When Nb$_2$CuNaS$_4$ in P2/m is calculated with DFT-r2SCAN, the magnetic moment per atom is 0.00 μB per atom.
When MnHfP in Pnma is calculated with DFT-r2SCAN, the magnetic moment per atom is 0.69 μB per atom. In the lab, MnHfP (Pnma) shows a saturation moment per atom of 0.6667 μB (orthorhombic TiNiSi-type, 2 K, magnetometry).
We ran r²SCAN+rVV10 on Tl2CuNbSe4 in Fddd and found that its cell volume per atom is 27.6 A^3/atom.
We ran DFT-PBEsol on TiVCo2 in P3m1 and found that its maximum atomic magnetic moment μ$_{max}$ is 0.78 μB, its saturation magnetisation μ_0M_s is 0.00 T, its absolute value of the spin polarization at E$_F$ is 0.0 % and its energy by which FM order is favored over the best competing order is -8 meV per magnetic atom.
When Ti3Fe3CoAl in R3m is calculated with DFT-r2SCAN, the crystallographic density D$_x$ is 6.68 g cm⁻³, the formation energy ΔE$_{cp}$ relative to the most competing phases is 9 meV/atom and the cohesive energy (E$_{coh}$) is 4.89 eV atom⁻¹.
When Cs3CdCl5 in I4/mcm is calculated with r²SCAN+rVV10, the formation energy from the elements is -2.05 eV atom⁻¹.
When Bi$_2$PtSc$_4$ in I4/mcm is calculated with DFT-r2SCAN, the cell volume per atom is 24.6 A^3/atom.
We ran DFT-r2SCAN on AlMgCa in Cmcm and found that its calculated bandgap energy is 0.00 eV.
When ilmenite AgSbO$_3$ in R-3 is calculated with a fit to the RPA's screening (on r²SCAN's bands), the inverse screening length is 1.41 Å⁻¹.
We ran r²SCAN+rVV10 on Fe$_2$KP$_2$ in I4/mmm and found that its formation energy from the elements is -0.47 eV atom⁻¹.
When trippkeite CuAs$_2$O$_4$ is calculated with DFT-r2SCAN, the formation energy from the elements is -1.13 eV atom⁻¹.
We ran r²SCAN+rVV10 on LuBiO2Cl2 in P4mm and found that its magnetic moment per atom is 0.00 μB per atom.
When AlN in Fm-3m is calculated with DFT-HSE06, the calculated direct band gap is 7.27 eV. Measurements on AlN (F-43m) find a smallest direct gap of 5.93 eV (film, spectroscopic ellipsometry).
We ran DFT-r2SCAN on FeMnCu$_3$S$_4$ in I-42m and found that its cell volume per atom is 17.4 A^3/atom.
When Rh$_2$S$_3$ in Pbcn is calculated with DFT-HSE06, the calculated bandgap energy is 1.15 eV. When Rh2S3 (Pbcn) is measured, the band gap is 0.8 eV (orthorhombic, thermal gap).
We ran DFT-HSE06 on HgAgSI in Pmma and found that its calculated direct band gap is 2.44 eV.
When TlLu2AuSe4 in R-3m is calculated with DFT-HSE06, the calculated direct band gap is 2.50 eV.
When Mn$_2$Ti$_2$SiC$_3$ in P6$_3$/mmc is calculated with DFT-r2SCAN, the formation energy from the elements is -0.53 eV atom⁻¹.
We ran DFT-PBE on Zr$_3$CuS$_6$ in R-3 (compare: mixture) and found that its DFT-PBE atomic volume is 20.44 A^3/atom and its PBE formation energy is -1.372 eV atom⁻¹.
We ran DFT-HSE06 on AuNa$_2$CsS$_2$ in Pnnm and found that its formation energy from the elements is -1.03 eV atom⁻¹.
When Ni$_3$Li$_2$F$_8$ in Pmna is calculated with r²SCAN+U, the formation energy from the elements is -2.48 eV atom⁻¹.
When SnZrS$_3$ in Pnma (start: r²SCAN) is calculated with G0W0@r²SCAN, the r2SCAN-based G0W0 direct–fundamental gap difference is 0.00 eV.
We ran r²SCAN+rVV10 fit to orders, Monte Carlo on NiKBr$_3$ in I4/mcm and found that its antiferromagnetic ordering temperature T_N by total-energy mapping is 538 K.
When PaUIr2 in F-43m is calculated with DFT-r2SCAN, the crystallographic density D$_x$ is 19.47 g cm⁻³, the formation energy ΔE$_{cp}$ relative to the most competing phases is 172 meV/atom, the cohesive energy (E$_{coh}$) is 7.17 eV atom⁻¹ and the electronic DOS g(E$_F$) is 0.62 per eV per atom.
When Co$_3$BO$_6$ in P2$_1$ is calculated with r²SCAN+U, the maximum atomic magnetic moment μ$_{max}$ is 2.69 μB, the saturation magnetisation μ_0M_s is 0.00 T and the energy by which FM order is favored over the best competing order is -15 meV per magnetic atom.
When Zn$_2$Cu$_2$MgHo in Imm2 is calculated with DFT-r2SCAN (remark: 4f moments left out), the magnetic moment per atom is 0.00 μB per atom.
We ran DFT-r2SCAN on EuCaSi$_2$O$_6$ in Fm-3m and found that its crystallographic density D$_x$ is 5.99 g cm⁻³, its formation energy ΔE$_{cp}$ relative to the most competing phases is 246 meV/atom, its cohesive energy (E$_{coh}$) is 6.06 eV atom⁻¹ and its electronic DOS g(E$_F$) is 0.17 per eV per atom.
We ran r²SCAN+U on Ce3AcTe2F8 in Pmc21 (remark: the magnetic order is undecided) and found that its magnetic moment per atom is 0.21 μB per atom.
When Ir$_2$AsPS$_2$ in P2$_1$ is calculated with DFT-r2SCAN, the magnetic moment per atom is 0.00 μB per atom.
We ran r²SCAN+rVV10 on MgAl2Cl8 in C2/c and found that its formation energy from the elements is -1.94 eV atom⁻¹.
We ran DFT-PBE on rutile-type VF$_2$ and found that its maximum atomic magnetic moment μ$_{max}$ is 2.22 μB, its saturation magnetisation μ_0M_s is 0.00 T and its energy by which FM order is favored over the best competing order is -23.4 meV per magnetic atom.
We ran DFT-r2SCAN on CdAu in Fm-3m and found that its magnetic moment per atom is 0.00 μB per atom.